Simulation summary

MgCN2 (R-3m)
functional: r2SCAN
m*_DOS,e: 2.24 m_e
hole DOS mass: 3.24 m_e
minimum energy separation to the next conduction band for states near the CBM: 3.02 eV
minimum directional electron effective mass: 0.77 m_e
heaviest principal electron mass: 1.08 m_e
magnitude of the exchange splitting of the conduction band edge: 0.00 eV

SnB2O3F2 (No. 157)
functional: r2SCAN+rVV10
m*_DOS,e: 2.44 m_e
hole DOS mass: 2.86 m_e
minimum energy separation to the next conduction band for states near the CBM: 1.16 eV
minimum directional electron effective mass: 1.06 m_e
heaviest principal electron mass: 1.28 m_e
magnitude of the exchange splitting of the conduction band edge: 0.00 eV

BiCu16In8Al7Se16S16 (No. 1)
functional: r2SCAN, at 300 K
m*_DOS,e: 0.20 m_e
hole DOS mass: 3.85 m_e

SrCaPb (No. 62)
functional: r2SCAN
m*_DOS,e: 0.41 m_e
hole DOS mass: 0.86 m_e
r2SCAN-calculated average mh*: 0.40 m_e
minimum energy separation to the next conduction band for states near the CBM: 0.35 eV
minimum directional electron effective mass: 0.11 m_e
heaviest principal electron mass: 0.83 m_e

In4GeS4 (No. 205)
functional: r2SCAN
m*_DOS,e: 0.17 m_e
hole DOS mass: 2.71 m_e
minimum energy separation to the next conduction band for states near the CBM: 0.97 eV
minimum directional electron effective mass: 0.18 m_e
heaviest principal electron mass: 0.18 m_e
magnitude of the exchange splitting of the conduction band edge: 0.00 eV

BaGeO3 (No. 19)
functional: r2SCAN
m*_DOS,e: 0.43 m_e
hole DOS mass: 10.93 m_e
minimum energy separation to the next conduction band for states near the CBM: 0.91 eV
minimum directional electron effective mass: 0.42 m_e
heaviest principal electron mass: 0.46 m_e
magnitude of the exchange splitting of the conduction band edge: 0.00 eV

cubic SrTiO3 (Pm-3m)
functional: r2SCAN
m*_DOS,e: 2.33 m_e
hole DOS mass: 5.22 m_e
minimum energy separation to the next conduction band for states near the CBM: 0.00 eV
minimum directional electron effective mass: 0.69 m_e
heaviest principal electron mass: 0.69 m_e
magnitude of the exchange splitting of the conduction band edge: 0.00 eV
observed: electron mass 1.8 mₑ (roughly, a density-of-states mass, at light doping, below 9 K, from the electronic specific heat, on Nb-doped single crystals)

LaCoN3 (No. 12)
functional: r2SCAN+rVV10
m*_DOS,e: 5.00 m_e
hole DOS mass: 9.23 m_e
minimum energy separation to the next conduction band for states near the CBM: 0.07 eV
minimum directional electron effective mass: 1.62 m_e
heaviest principal electron mass: 2.73 m_e
magnitude of the exchange splitting of the conduction band edge: 0.00 eV

ZnHfF6 (Fm-3m)
functional: r2SCAN+rVV10
m*_DOS,e: 0.59 m_e
hole DOS mass: 13.35 m_e
minimum energy separation to the next conduction band for states near the CBM: 0.86 eV
minimum directional electron effective mass: 0.59 m_e
heaviest principal electron mass: 0.59 m_e
magnitude of the exchange splitting of the conduction band edge: 0.00 eV

Ba2Sn3O8 (No. 12)
functional: r2SCAN
m*_DOS,e: 0.39 m_e
hole DOS mass: 4.39 m_e
minimum energy separation to the next conduction band for states near the CBM: 3.11 eV
minimum directional electron effective mass: 0.32 m_e
heaviest principal electron mass: 0.49 m_e
magnitude of the exchange splitting of the conduction band edge: 0.00 eV

Ag8Cd16Al7SbS32 (No. 121)
functional: r2SCAN, without spin-orbit coupling, at 300 K
m*_DOS,e: 0.26 m_e
hole DOS mass: 5.23 m_e

CaGa4O7 (C2/c)
functional: r2SCAN+rVV10
m*_DOS,e: 0.37 m_e
hole DOS mass: 6.20 m_e
minimum energy separation to the next conduction band for states near the CBM: 2.76 eV
minimum directional electron effective mass: 0.36 m_e
heaviest principal electron mass: 0.39 m_e
magnitude of the exchange splitting of the conduction band edge: 0.00 eV

InAsS4 (No. 82)
functional: r2SCAN+rVV10, without spin-orbit coupling, at 300 K
m*_DOS,e: 0.86 m_e
hole DOS mass: 1.83 m_e

In2HfS3 (No. 11)
functional: a calculation of effective masses (r2SCAN on HSE06's structure, without spin-orbit coupling)
m*_DOS,e: 0.78 m_e
hole DOS mass: 0.58 m_e
mean hole effective mass mh*: 0.36 m_e
minimum energy separation to the next conduction band for states near the CBM: 0.00 eV
minimum directional electron effective mass: 0.19 m_e
heaviest principal electron mass: 1.25 m_e

ordered Mg0.5Cd0.5O (No. 166)
functional: r2SCAN
m*_DOS,e: 0.26 m_e
hole DOS mass: 10.63 m_e
minimum energy separation to the next conduction band for states near the CBM: 4.69 eV
minimum directional electron effective mass: 0.24 m_e
heaviest principal electron mass: 0.27 m_e
magnitude of the exchange splitting of the conduction band edge: 0.00 eV

Bi15ScZr8O40 (P1)
functional: r2SCAN, without spin-orbit coupling, at 300 K
m*_DOS,e: 0.87 m_e
hole DOS mass: 1.43 m_e